Simulation summary

Formula	Space group	System	Functional	Remark	Result	observed
chalcopyrite CuGaTe2	I-42d	+0.5% uniaxial strain along [110]	GLLB-SC	-	directionally averaged hole effective mass (harmonic mean) 0.160 mₑ	CuGaTe2 (I-42d): hole mass 0.65 m_e (powder, doped, 300 K, density-of-states mass from measured Seebeck and Hall data)
In<sub>3</sub>Rh<sub>2</sub>Ru	I4/mmm	ordered I4/mmm structure with 67% unlike-atom pairs	DFT (LDA)	doubtful: the average over energy may be far from the value at the Fermi level itself, and can even change the other way	DOS near E<sub>F</sub> (about ±0.4 eV) 0.353 states/eV per atom	-
Zn4SeTe2S	Cm	-0.8% uniaxial strain along [001]	DFT (LDA)	-	computed minimum direct band gap 0.690 eV	-
BAl<sub>4</sub>P<sub>4</sub>As	I-4	-	PBEsol+D3(BJ)	-	formation energy per atom -0.38 eV per atom	-
ordered Mg<sub>0.125</sub>Zn<sub>0.875</sub>O	Cm	biaxial ε<sub>∥</sub> = -1.6%, (100) plane	vdW-DF-C09	-	computed minimum direct band gap 1.137 eV	-
PtLaAs	I4<sub>1</sub>md	-	DFT-PBEsol	-	K<sub>0</sub> 118 GPa	-
AlPd<sub>2</sub>Y<sub>3</sub>	P4/mmm	-	SG4	-	formation energy per atom -0.69 eV per atom	-
ZnRu<sub>4</sub>Hf<sub>3</sub>	R-3m	-	DFT-HSE06	-	computed bandgap energy 0.00 eV	-
FeSrBaSbO<sub>6</sub>	F-43m	-	DFT (LDA)	doubtful: it includes the strain energy of another functional's geometry	formation energy per atom -2.41 eV per atom	-
PtIn<sub>2</sub>CuO<sub>6</sub>	R3	-	DFT-r2SCAN	-	DOS near E<sub>F</sub> (about ±0.2 eV) 0.389 states/eV per atom; spin polarization near the Fermi level -100 %; largest on-site spin moment 0.605 μ_B	-
LiK<sub>2</sub>Sb	Cmcm	-	PET-MAD-S 1.6 (machine-learned potential)	-	cell volume per atom 35.7 Å³/atom	-
ordered Sn<sub>0.5</sub>Ge<sub>0.5</sub>Si<sub>2</sub>C<sub>2</sub>	Cm	-	TASK	-	DOS near E<sub>F</sub> (about ±0.2 eV) 0.072 states/eV per atom	-
NbMnPt4Al2	P4/mmm	on the lattice of CrMnPt4Al2	DFT-PBEsol	-	largest on-site spin moment 3.481 μ_B	-
Cs2Ba2PAs	P4mm	-	MACE-MPA-0 (machine-learned potential)	-	K<sub>0</sub> 13 GPa	-
ZnO	P3m1	uniaxial [11-20] strain of -2.4%	DFT-PBEsol	-	onset of the high-absorption region (α ≥ 10/μm) 2.526 eV; optical reflectivity at a wavelength of 589 nm 13.99 %; index of refraction at 589 nm 2.097; imaginary part of the refractive index at 589 nm 0.402; index of refraction at 193 nm 2.077; imaginary part of the refractive index at 193 nm 0.614	unstrained ZnO (hexagonal, P63mc): refractive index 2.02 (anisotropic)
PdNiYb<sub>2</sub>Sb<sub>2</sub>	P-4m2	using the Yb<sub>2</sub>PdPtSb<sub>2</sub> cell parameters	AM05	4f moments left out	net spin moment 0.00 μB/atom	-
Al<sub>5</sub>IrTa<sub>2</sub>	C2/m	uniaxial [010] strain of +1.2%	r2SCAN+SOC	-	DOS near E<sub>F</sub> (about ±0.2 eV) 0.487 states/eV per atom	-
PdCoFe<sub>10</sub>	P-1	-	PET-OMat-S (machine-learned potential)	-	lowest ω<sub>opt</sub>(Γ) (< 0 if imaginary) 134.6 cm-1	-
pyrite-type PtP<sub>2</sub>	Pa-3	-	DFT-r2SCAN	-	cell volume per atom 15.6 Å³/atom	volume 15.40 Å³/atom (diffraction)
Zr<sub>4</sub>Hf<sub>4</sub>CN	C2/m	-	DFT-r2SCAN	-	cell volume per atom 18.9 Å³/atom	-
InCu<sub>4</sub>Ca	F-43m	-	DFT-PBEsol	-	cell volume per atom 15.3 Å³/atom	-
ordered Ge<sub>0.75</sub>Si<sub>0.25</sub>	P2<sub>1</sub>/m	biaxial ε<sub>∥</sub> = +2%, (001) plane	DFT-PBEsol	-	cell volume per atom 22.8 Å³/atom	-
PdMo<sub>8</sub>	I4/mmm	-	EAM (force field)	-	lowest ω<sub>opt</sub>(Γ) (< 0 if imaginary) 125.2 cm-1	-
SnHgCu<sub>2</sub>Te<sub>4</sub>	Fmm2	-	DFT-HSE06	-	computed bandgap energy 0.46 eV	-